DFT results

HSE06 run on BiCu₂Ag (space group Pmmn) finished: mean atomic volume = 18 A^3/atom
rVV10 run on Hf2SnSe6 (space group P-3m1) finished: lowest ω_opt(Γ) (< 0 if imaginary) = 17.53 cm⁻¹
LDA run on NiS (space group F-43m) finished: mean atomic volume = 15 A^3/atom; vs observed: NiS (R3m): volume = 13.96 Å³/atom (diffraction)
r2SCAN run on GaInN₂ (space group I-42d) finished: calculated bandgap energy = 0.8 eV; vs observed: In0.5Ga0.5N (alloy, wurtzite, P63mc): band gap = 1.75 eV (film, 295 K, optical absorption)
r2SCAN run on CaPdCoP2 (space group F222) finished: cell parameter a = 5.656 angstrom, unit-cell parameter b = 5.655 angstrom, length of lattice vector c = 9.680 angstrom, density ρ = 5.736 g cm⁻³, average nearest-neighbor distance ⟨dNN⟩ = 2.467 angstrom, average distance from Co to its 4 nearest neighbors = 2.377 angstrom
r2SCAN-L run on Y₂SiMoO₈ (space group I-4) finished: effective mass of electrons = 2.84 mₑ
r2SCAN run on AlIn₄As₂NSb₂ (space group Cm) finished: mean atomic volume = 26 A^3/atom
r2SCAN run on wurtzite InP (space group P63mc), +1% uniaxial strain along [1-100] finished: mean atomic volume = 26 A^3/atom; vs observed: unstrained InP (F-43m): volume = 25.41 Å³/atom (diffraction)
TPSSh run on TiLiNO (space group Pmmn) finished: calculated smallest valence-to-conduction band gap at the same k-point = 1.896 eV
HSE06 run on CuAuZr₂ (space group P4/mmm) (remark: doubtful: it includes the strain energy of another functional's geometry) finished: formation energy per atom = -0.3 eV/atom
TPSS run on W₅Ta (space group Cmmm) finished: formation energy per atom = -0.1 eV/atom
HSE06 run on ZnMg₂O₃ (space group Cc) finished: calculated smallest valence-to-conduction band gap at the same k-point = 4.148 eV
PBEsol run on NaO₂F₂ (space group C2/m) finished: lowest ω_opt(Γ) (< 0 if imaginary) = 24.79 cm⁻¹
N12 run on FeCa₂O₃ (space group P-3m1) finished: lowest ω_opt(Γ) (< 0 if imaginary) = 77.98 cm⁻¹
r2SCAN+D3(BJ) run on TiF (space group R-3m) finished: calculated bandgap energy = 0.0 eV
r2SCAN run on Ga₃NiSr (space group I4mm) finished: cell parameter a = 4.297 angstrom, length of lattice vector c = 10.36 angstrom, density ρ = 6.175 g cm⁻³, average nearest-neighbor distance ⟨dNN⟩ = 2.569 angstrom
r2SCAN run on CuAg₂Mo₂ (space group I4mm), pressure: 12 GPa finished: mean atomic volume = 14 A^3/atom
MGGAC run on CrB-type VB (space group Cmcm) finished: mean density of states in a window of roughly ±0.2 eV centred on EF = 0.278 states/eV per atom, mean magnitude of the group velocity on the Fermi surface = 4.097 10⁵ m/s
RPA@r2SCAN run on Sc₂OS (space group R-3m) (remark: doubtful: it includes the strain energy of another functional's geometry) finished: formation energy per atom = -2.5 eV/atom
HSE06 run on SrZrCu2Zn2 (space group P-3m1) finished: calculated bandgap energy = 0.0 eV
r2SCAN run on Al₂NiPd₃La₂ (space group P3m1) finished: mean atomic volume = 20 A^3/atom
HSE06 run on wurtzite-kesterite ZnCu₂SiS₄, -1.5% biaxial strain parallel to (001) finished: calculated smallest valence-to-conduction band gap at the same k-point = 3.135 eV; vs observed: unstrained ZnCu2SiS4 (wurtz-stannite, Pmn21): smallest direct gap = 3.39 eV (single crystal, E perpendicular to c, extrapolated to 0 K, piezoreflectance)
PET-OMat-S+D3(BJ) (machine-learned potential) run on ScHgRbF₆ (space group P312), uniaxial [11-20] strain of +1.2% finished: E(ε) − E(0) = 0.201 meV per atom, σ (uniaxial, tension positive) = 0.307 GPa
evGW0@r2SCAN run on Al4NAs2P (space group I-4) finished: calculated bandgap energy = 1.8 eV